First-principles data

rhombohedral PbReO3F3 (R3) / HSE06 / calculated minimum direct energy gap 5.07 eV / bandgap calculated with spin–orbit coupling (SOC) 4.67 eV
monoclinic Cu2Mg2Hg3CdGa2Te10 (C2) / HSE06 / calculated minimum direct energy gap 1.17 eV
triclinic NaBiW2O8 (P-1) / r2SCAN / calculated minimum direct energy gap 3.91 eV / bandgap calculated with spin–orbit coupling (SOC) 3.43 eV [experimental value: NaBiW2O8 (alloy, I41/a): band gap = 3.6 eV (10 K, optical transmission), band gap = 3.5 eV (300 K, optical transmission)]
orthorhombic RbAgHgTe2 (Pnma) / HSE06+D3 / calculated minimum direct energy gap 0.70 eV / bandgap calculated with spin–orbit coupling (SOC) 0.56 eV / mass density 7.19 g/cm3 / decomposition energy ΔE_d (compound minus competing phases) -11 meV per atom
rhombohedral BaCO3 (R3m) / HSE06 / calculated minimum direct energy gap 6.44 eV / bandgap calculated with spin–orbit coupling (SOC) 6.29 eV / mass density 4.29 g/cm3 / decomposition energy ΔE_d (compound minus competing phases) 23 meV per atom [experimental value: BaCO3 (witherite, Pnma): density = 4.29 g/cm³]
hexagonal RhBO3 (P6_3/m) / HSE06 / calculated minimum direct energy gap 2.95 eV
FeSb2O(O3)F11 (P1) / r2SCAN+U+rVV10 / calculated minimum direct energy gap 1.05 eV
monoclinic MgAl4Te7 (C2) / HSEsol / calculated minimum direct energy gap 2.44 eV / bandgap calculated with spin–orbit coupling (SOC) 2.11 eV / mass density 4.53 g/cm3 / decomposition energy ΔE_d (compound minus competing phases) 8 meV per atom
δ-ZnCl2 / HSE06+D3 / calculated minimum direct energy gap 5.57 eV / mass density 3.10 g/cm3 / decomposition energy ΔE_d (compound minus competing phases) 5 meV per atom [experimental value: density = 2.98 g/cm³ (δ, calculated from lattice parameters)]
HgAsP (P41212) / HSE06 / calculated minimum direct energy gap 1.03 eV
BeAl2S4 (I-4) / HSE06 / calculated minimum direct energy gap 3.96 eV
orthorhombic YAl2N3 (Cmc2_1) / r2SCAN / calculated minimum direct energy gap 2.83 eV
delta-GeS2 (I4_1/acd) / r2SCAN+rVV10 / calculated minimum direct energy gap 2.56 eV
rhombohedral (NH4)2Pb2BiTe3F3 (R3m) / HSE06 / calculated minimum direct energy gap 1.74 eV
orthorhombic SiTe2 (Ibam) / HSE06 / calculated minimum direct energy gap 1.51 eV / mass density 3.87 g/cm3 / decomposition energy ΔE_d (compound minus competing phases) 15 meV per atom [experimental value: SiTe2 (phase not stated): density = 4.39 g/cm³]
orthorhombic K4LiMgTaNiAs4 (I222) / r2SCAN / calculated minimum direct energy gap 0.45 eV